DFT results

Q: What does DFT (PBE) give for Ba₂SrZr₂SnO₉ (Cmmm)?
A: The lattice constant a is 5.921 Å, the lattice constant b is 17.72 Å and the lattice constant c is 4.204 Å.

Task: estimate the DFT (PBEsol) result for Nb₂CN (P3m1).
Answer: lattice constant a 3.264 Å, lattice constant c 5.784 Å, density 6.593 g/cm³, mean distance to the nearest neighbour 2.018 Å and shortest distance between two atoms 2.015 Å

Q: What does DFT (PBE) give for CdZn2Te3 (P3m1)?
A: The lattice constant a is 4.466 Å and the lattice constant c is 11.01 Å.

Task: estimate the DFT (PBE) result for K₃Cl₂Br (P3̄m1).
Answer: lattice constant a 5.468 Å and lattice constant c 6.937 Å

Q: What does DFT (r2SCAN) give for NiZnS₄ (P2₁/c)?
A: The lattice constant a is 5.694 Å, the lattice constant b is 5.784 Å, the lattice constant c is 5.856 Å, the density is 4.344 g/cm³, the mean distance to the nearest neighbour is 2.173 Å and the β of the conventional cell is 90.38 °.

Task: estimate the DFT (PBE) result for Na4PdPtAs4 (C2/m).
Answer: lattice constant a 13.60 Å, lattice constant b 5.979 Å, lattice constant c 5.738 Å, density 4.934 g/cm³, mean distance to the nearest neighbour 2.733 Å and β of the conventional cell 90.77 °

Q: What does DFT (r2SCAN) give for N substituting for O (6-fold site) in A-type Y2O3 (P-3m1) (5.56% N)?
A: The lattice constant a is 3.665 Å, the lattice constant c is 5.851 Å, the mean distance from the doped site to its 6 nearest neighbours is 2.595 Å and the change in volume per atom is 0.517 %.

Q: What does DFT (PBE) give for Ir substituting for Pt in half-Heusler TiPtGe (F-43m) (1 in 8)?
A: The lattice constant a is 5.986 Å, the mean distance from the doped site to its 8 nearest neighbours is 2.566 Å and the change in volume per atom is -0.076 %.

Q: What does DFT (PBE) give for PbSn3O8 (Cmmm)?
A: The lattice constant a is 6.899 Å, the lattice constant b is 6.924 Å and the lattice constant c is 6.580 Å.

Task: estimate the DFT (PBEsol) result for Al2MnCu (P4/mmm).
Answer: lattice constant a 2.800 Å and lattice constant c 6.496 Å

Q: What does DFT (PBEsol) give for Pb substituting for Cu in chalcopyrite CuGaS2 (I-42d) (1 in 8)?
A: The lattice constant a is 5.381 Å, the lattice constant c is 10.68 Å, the mean distance from the doped site to its 4 nearest neighbours is 2.738 Å and the change in volume per atom is 5.803 %.

Task: estimate the DFT (r2SCAN) result for SrCu4As2 (R-3m).
Answer: lattice constant a 4.162 Å and lattice constant c 23.61 Å
In experiments on it, a = 4.203, c = 23.452 Å (diffraction).

Task: estimate the DFT (r2SCAN) result for Mg₂Ge₃O₈ (C2/m).
Answer: lattice constant a 9.882 Å, lattice constant b 5.696 Å, lattice constant c 4.892 Å, density 4.870 g/cm³, mean distance to the nearest neighbour 1.893 Å and β of the conventional cell 102.3 °

Task: estimate the DFT (r2SCAN) result for N_{O} in α-B₆O (dopant: N, 12.5%).
Answer: lattice constant a 5.384 Å, lattice constant c 12.27 Å, mean distance from the doped site to its 3 nearest neighbours 1.478 Å and change in volume per atom 0.224 %

Task: estimate the DFT (PBE) result for B₆As (R3̄m).
Answer: lattice constant a 6.154 Å and lattice constant c 11.91 Å
In experiments on it, a = 6.135, c = 11.894 Å (rhombohedral, alpha-boron related, hexagonal setting, powder X-ray diffraction).

Task: estimate the DFT (PBEsol) result for a (001) slab of MnP (~9 Å thick) (remark: doubtful).
Answer: lattice constant a 2.900 Å, lattice constant b 5.248 Å, mean distance to the nearest neighbour 2.229 Å and height between the outermost atoms 7.922 Å

Q: What does DFT (PBEsol) give for ordered Si₀.₅Ge₀.₅ (R3̄m)?
A: The lattice constant a is 3.924 Å and the lattice constant c is 19.19 Å.

Q: What does DFT-LDA give for ordered W₀.₅Mo₀.₅N (P6₃/mmc)?
A: The lattice constant a is 2.815 Å, the lattice constant c is 11.35 Å, the density is 13.13 g/cm³, the mean distance to the nearest neighbour is 2.145 Å and the shortest distance between two atoms is 2.133 Å.

Q: What does DFT (PBEsol) give for InBNSb (R3m)?
A: The lattice constant a is 3.617 Å, the lattice constant c is 18.10 Å, the density is 6.351 g/cm³, the mean distance to the nearest neighbour is 1.885 Å and the shortest distance between two atoms is 1.514 Å.

Q: What does DFT (r2SCAN) give for InScZnO₄ (R3m)?
A: The lattice constant a is 3.412 Å and the lattice constant c is 26.45 Å.

Q: What does DFT (PBEsol) give for MgCdZnO₃ (Cm)?
A: The lattice constant a is 12.32 Å, the lattice constant b is 3.347 Å, the lattice constant c is 7.975 Å and the β of the conventional cell is 105.2 °.

Q: What does DFT (PBEsol) give for Si_{Al} (site 3 of 5) in AgAl₄ (P6̄m2) (1 of 32 replaced)?
A: The lattice constant a is 2.866 Å, the lattice constant c is 22.85 Å, the mean distance from the doped site to its 12 nearest neighbours is 2.838 Å and the change in volume per atom is -0.425 %.

Q: What does PBE+D3(BJ) give for VSnS4 (P2/m) (remark: not the ground state)?
A: The lattice constant a is 5.423 Å, the lattice constant b is 3.437 Å and the lattice constant c is 6.273 Å.

Q: What does DFT (PBEsol) give for C_{N} (next to 4 Nb and 2 Ta) in ordered Ta₀.₅Nb₀.₅N (Pmm2) (1 of 16 replaced)?
A: The lattice constant a is 2.862 Å, the lattice constant b is 2.935 Å, the lattice constant c is 5.087 Å, the mean distance from the doped site to its 6 nearest neighbours is 2.215 Å and the change in volume per atom is 0.268 %.